Computed values

With DFT (PBE), we obtain for monoclinic Li4H3O3I (space group P21/m) (constrained to the Li4H3O3Br lattice) an average nearest-neighbour interatomic distance of 1.466 Å and an average I-site bond length (7 nearest neighbors) of 2.723 Å.
Calculations on gallium(III) arsenide with DFT (PBE) yield a V/N of 24 Å3/atom. In experiments on it, the volume is 22.59 Å³/atom (diffraction).
With WC, we obtain for a 2D sheet of cadmium(II) iodide (strained +0.75% along both in-plane axes) an E_vac − E_CBM of 3.8 eV.
Calculations on rhombohedral Ga4As3 (space group R-3m) with DFT (PBEsol) yield a V/N of 19 Å3/atom.
Calculations on HfVCl8 (space group P2) with DFT-LDA yield a largest atomic spin magnetic moment of 0.981 μ_B.
Calculations on orthorhombic MgLi2P (space group Pnma) with revPBE yield an average DOS within approximately ±0.4 eV of the Fermi level of 0.293 states/eV per atom.
Calculations on trigonal InAl5N5As (space group P3m1) with MACE-MPA-0 (machine-learned potential) yield a ΔEf of -0.9 eV per atom.
With DFT (PBEsol), we obtain for BiScAl2O6 (space group I-42m) (at 4 GPa) a volumetric change of -1.870 %.
With DFT (PBEsol), we obtain for tetragonal BaPbZr2O6 (space group I4mm) a V/N of 15 Å3/atom.
Calculations on Na2PtH6 (space group Fm-3m) (+3% biaxial strain in the (001) plane) with DFT (PBEsol) yield a lowest zone-center optical phonon frequency (negative if imaginary) of 124.5 cm⁻¹, a mean high-frequency relative permittivity of 3.349, a static refractive index n(0) averaged over directions of 1.830 and a birefringence (ne − no) of 0.001.
Calculations on trigonal ScBN2 (space group P3m1) with r2SCAN meta-GGA yield a ρ_calc of 3.512 g/cm³, an average nearest-neighbour interatomic distance of 1.740 Å, a cell parameter a of 2.996 Å, a lattice parameter c of 20.39 Å and an average Sc-site bond length (4 nearest neighbors) of 2.006 Å.
With DFT (PBE), we obtain for tetragonal BST 50/50 (space group P4mm) a cell parameter a of 3.957 Å, a lattice parameter c of 8.176 Å, a ρ_calc of 5.403 g/cm³, an average nearest-neighbour interatomic distance of 2.076 Å, a minimum first-shell coordination distance d_min of O of 1.810 Å and a largest O–ligand distance in the first coordination shell of 1.988 Å.
With DFT-LDA, we obtain for Sr2TiRuO6 (space group P4/mmm) (remark: doubtful) a DOS spin polarization near EF of 7.97 % and a largest atomic spin magnetic moment of 0.139 μ_B.
Calculations on tetragonal Mn5CdS (space group P4/mmm) with r2SCAN meta-GGA yield a net spin moment of 0.0 μ_B/atom.
Calculations on monoclinic HfZr2TiO8 (space group Pm) (under biaxial strain of -1.2% in the (001) plane) with WC yield a calculated smallest valence-to-conduction band gap at the same k-point of 3.043 eV.
With DFT (PBE), we obtain for Cu2MnGaSe4 (space group I-4) (-1.6% biaxial strain in the (001) plane) a calculated band gap Eg of 0.0 eV.
Calculations on Cd2SeTe (space group P3m1) (+3% biaxial strain in the (0001) plane, other dimensions held) with bond-order (force field) yield a lowest zone-center optical phonon frequency (negative if imaginary) of 56.43 cm⁻¹.
Calculations on Sr2TiSnO6 (space group Pmm2) with r2SCAN meta-GGA yield a calculated band gap Eg of 2.7 eV.
With HSE06@PBE, we obtain for hexagonal RbAlSiO4 (space group P63) a calculated smallest valence-to-conduction band gap at the same k-point of 6.282 eV.
Calculations on tetragonal MnCoPt6 (space group P4mm) with DFT (PBEsol) yield a net spin moment of 0.0 μ_B/atom.
Calculations on cubic Y2MnFeO6 (space group Fm-3m) (constrained to the La2MnFeO6 lattice) with PBE+U yield an average DOS within approximately ±0.2 eV of the Fermi level of 0.327 states/eV per atom, a DOS spin polarization near EF of -10.04 % and a largest atomic spin magnetic moment of 4.064 μ_B.
With DFT (PBEsol), we obtain for a 2D sheet of ZrSnSe4 an average DOS within approximately ±0.2 eV of the Fermi level of 0.196 states/eV per atom.
Calculations on tetragonal MnZn3 (space group P4/mmm) (under biaxial strain of -0.8% in the (001) plane) with DFT (PBE) yield a net spin moment of 0.0 μ_B/atom.
With DFT (PBEsol), we obtain for PdNi3SiGe3 (space group Pm) a ΔEf of -0.4 eV per atom.